{"compound": "Ag3Sb", "space_group": "Pmmn", "method": "CHGNet 0.3.0 (machine-learned potential)", "volume [Å³/atom]": 20, "lab value": "volume = 19.03 Å³/atom (diffraction)"}
{"compound": "InGaY2N4", "space_group": "Pm", "method": "PBEsol", "volume [Å³/atom]": 16}
{"compound": "Ta2HfSi6", "space_group": "C222", "method": "PET-OMat-S (machine-learned potential)", "volume [Å³/atom]": 15}
{"compound": "C3Si", "space_group": "R3m", "method": "PET-MAD-S 1.6 (machine-learned potential)", "volume [Å³/atom]": 8}
{"compound": "NaLiTa2O6", "space_group": "R32", "system": "+4.5% uniaxial strain along [1-100]", "method": "r²SCAN", "volume [Å³/atom]": 12}
{"compound": "Pb2GeS3", "space_group": "P3m1", "method": "PBEsol", "volume [Å³/atom]": 23}
{"compound": "Li4GeCO6", "space_group": "C2", "system": "at 12 GPa", "method": "SevenNet-l3i5 (machine-learned potential)", "volume [Å³/atom]": 9}
{"compound": "Sc2GaAlO6", "space_group": "P-6m2", "method": "SevenNet-l3i5 (machine-learned potential)", "volume [Å³/atom]": 11}
{"compound": "WNiP2", "space_group": "P-3m1", "method": "PET-OMat-S (machine-learned potential)", "volume [Å³/atom]": 14}
{"compound": "SnSiO4", "space_group": "Cmmm", "system": "-1% uniaxial strain along [001]", "method": "PET-OMat-S (machine-learned potential)", "volume [Å³/atom]": 10}
{"compound": "Rh2ZnGe3", "space_group": "Fmm2", "method": "AM05", "volume [Å³/atom]": 15}
{"compound": "Zr2Fe3Ge", "space_group": "P63/mmc", "system": "-1.2% biaxial strain in the (0001) plane", "method": "r²SCAN", "remark": "doubtful", "volume [Å³/atom]": 15}
{"compound": "Pd3CuSn2", "space_group": "Immm", "method": "PET-OMAD-S (machine-learned potential)", "volume [Å³/atom]": 17}
{"compound": "InGa3Sb3As", "space_group": "Amm2", "method": "PBE", "volume [Å³/atom]": 30}
{"compound": "monoclinic NiWO4", "system": "+0.75% uniaxial strain along [001]", "method": "PET-OMat-S (machine-learned potential)", "volume [Å³/atom]": 11, "lab value": "unstrained NiWO4 (P2/c): volume = 10.65 Å³/atom (diffraction)"}
{"compound": "NbPtSe4", "space_group": "P2/m", "method": "r²SCAN+rVV10", "volume [Å³/atom]": 23}